Computed values

* Ac3SbO3 [Pnma]: r2SCAN net magnetic moment 0.00 μB per atom
* Pt2Ga3Ge [Pnma]: r2SCAN, from the optical spectrum plasma energy of the free electrons 6.26 eV
* antiperovskite Fe3PdN, (310)-oriented surface: r2SCAN work function 4.11 eV
* La3CrS6 [Pnnm]: r2SCAN density 4.84 g/cm³, energy above competing phases 23 meV/atom, cohesive energy 5.44 eV/atom
* Li2GeAs2 [Fdd2]: r2SCAN+rVV10 density 3.89 g/cm³, energy above competing phases 3 meV/atom, cohesive energy 3.16 eV/atom
* Sc3TaC2N2 [R-3m]: r2SCAN, with independent particles film's extinction coefficient k at 248 nm 1.57, film's refractive index n at 248 nm 2.65
* Na7Sr8Mg9 [P-3m1]: r2SCAN, quasi-harmonic to first order mean linear thermal expansion at 300 K by r2SCAN 26.2 10⁻⁶/K, mean Grüneisen parameter at 300 K by r2SCAN 1.05, thermal pressure coefficient at 300 K by r2SCAN 1.15 MPa/K
* Li3Ti5Co3Ni2Ge5 [C2]: HSE06 calculated least direct gap 1.48 eV
* Mg2RhSi2 [C2/m]: r2SCAN resistivity at 300 K of a square wire 8 nm wide in r2SCAN, with any correction for spin-orbit coupling 24.4 μΩ cm, Drude lifetime of the electrons at 300 K in r2SCAN, with any correction for spin-orbit coupling 13.6 fs, phonon-limited resistivity at 77 K by Ziman's formula in r2SCAN, with any correction for spin-orbit coupling 2.77 μΩ cm, plasma energy in r2SCAN, with any correction for spin-orbit coupling 4.06 eV, rise of the phonon-limited resistivity with temperature at 300 K in r2SCAN, with any correction for spin-orbit coupling 0.388 % per K, ratio of the highest to the lowest resistivity by direction in r2SCAN, with any correction for spin-orbit coupling 2.78
* KNi2CoO6 [Cmcm]: r2SCAN+U shear modulus 40 GPa, Young's modulus 103 GPa
* BeSiS3 [P4_2/mnm]: r2SCAN density 2.34 g/cm³, energy above competing phases 34 meV/atom, cohesive energy 4.38 eV/atom
* Ni3Pt3Rh4Ir2O18 [P3]: r2SCAN+U formation energy -0.89 eV per atom
* CO2 [P42/mnm], temperature: 300, bands: hse06, carriers: electrons, doping: 19: AMSET (r2SCAN's bands fitted to HSE06's, with spin-orbit coupling) Seebeck coefficient with 10¹⁹ electrons per cm³ at 300 K by AMSET -265 μV/K, peak power factor with electrons at 300 K by AMSET along the best axis 2.8 μW/(cm K²), ratio of the best axis's peak power factor with electrons at 300 K by AMSET to the worst axis's at that doping 1.2
* cubic diamond (C): the Bethe-Salpeter equation for an X-ray absorption spectrum (on r2SCAN's bands) cross-section at the first peak of the C K edge by the Bethe-Salpeter equation 4.10 Mb
* Mo3Sb5Te2 [I4/mmm], (301) surface: r2SCAN+rVV10 (remark: may be polar) surface energy 1.39 J/m²
* half-Heusler NbIrGe: r2SCAN+rVV10 volume 17.8 Å³ per atom [experiment: NbIrGe (Pnma): volume 15.52 Å³/atom (diffraction)]